Computed values

crystal & space group & case & measured & theory & remark & result \\
\hline
TiPO4 & Cmcm & - & - & DFT (r2SCAN) & doubtful & electronic density of states near the Fermi level (within about 0.4 eV) 0.220 states/eV per atom \\
Nb2 Pd1 Ti3 & No. 123 & - & - & DFT-PBEsol & - & electronic density of states near the Fermi level (within about 0.4 eV) 1.237 states/eV per atom \\
Au1 Cu1 In4 & No. 123 & - & - & DFT (LDA) & - & electronic density of states near the Fermi level (within about 0.4 eV) 0.338 states/eV per atom \\
Pb5 Sn3 & No. 215 & - & - & DFT (r2SCAN) & - & electronic density of states near the Fermi level (within about 0.4 eV) 0.200 states/eV per atom; highest phonon frequency at q = 0 for the cell used in the calculation 141.1 cm-1; mixing energy relative to Sn and Pb in the Fd$\bar{3}$m structure 30.51 meV per atom \\
NaSe (sodium diselenide) & No. 194 & lattice fixed to that of NaS & - & DFT (LDA) & - & electronic density of states near the Fermi level (within about 0.4 eV) 0.330 states/eV per atom \\
Mn3 Sn1 & No. 99 & - & Mn3 Sn1 (hexagonal, AB-stacked breathing kagome, P63/mmc): ordered moment = 3 μB (for Mn, neutron diffraction) & DFT (r2SCAN) & - & electronic density of states near the Fermi level (within about 0.4 eV) 0.717 states/eV per atom; max. atomic spin moment m$_{s}$ 3.856 Bohr magnetons \\
Al3 Fe2 Mn1 & No. 123 & - & - & TM & - & electronic density of states near the Fermi level (within about 0.4 eV) 0.910 states/eV per atom; near-E$_{F}$ spin polarization -58.68 %; max. atomic spin moment m$_{s}$ 2.221 Bohr magnetons \\
C6 Si2 V1 W3 & No. 156 & under an applied pressure of 10 GPa & - & hybrid DFT (HSE06) & - & electronic density of states near the Fermi level (within about 0.4 eV) 0.337 states/eV per atom \\
Hf5 Zn1 & No. 123 & - & - & vdW-DF3-opt1 & - & electronic density of states near the Fermi level (within about 0.4 eV) 1.097 states/eV per atom \\
As1 In2 O8 W1 & No. 65 & - & - & TPSS & - & electronic density of states near the Fermi level (within about 0.4 eV) 0.115 states/eV per atom \\
In4Au4BiSb3 & P-43m & on the lattice of In4Ni4BiSb3 & - & DFT-PBEsol & - & electronic density of states near the Fermi level (within about 0.4 eV) 0.443 states/eV per atom \\
SrAgGa3 & Fmm2 & - & - & r2SCAN+D4 & - & electronic density of states near the Fermi level (within about 0.4 eV) 0.334 states/eV per atom \\
Ba4 Cu1 Pt2 Sb4 Zn1 & No. 44 & - & - & r2SCAN+D3(BJ)-ATM & - & electronic density of states near the Fermi level (within about 0.4 eV) 0.210 states/eV per atom \\
Ag1 Au1 Ni3 Sn1 & No. 160 & - & - & r2SCAN+rVV10 & - & electronic density of states near the Fermi level (within about 0.4 eV) 1.022 states/eV per atom \\
As1 Ga4 Sb3 & No. 8 & - & - & optPBE-vdW & - & electronic density of states near the Fermi level (within about 0.4 eV) 0.062 states/eV per atom; formation energy referenced to the P63mc phases of GaAs and GaSb 21.53 meV per atom \\
Fe4AsP & Imma & - & - & DFT-PBEsol & not the ground state & electronic density of states near the Fermi level (within about 0.4 eV) 1.017 states/eV per atom; near-E$_{F}$ spin polarization -46.59 %; highest phonon frequency at q = 0 for the cell used in the calculation 444.5 cm-1; max. atomic spin moment m$_{s}$ 1.847 Bohr magnetons \\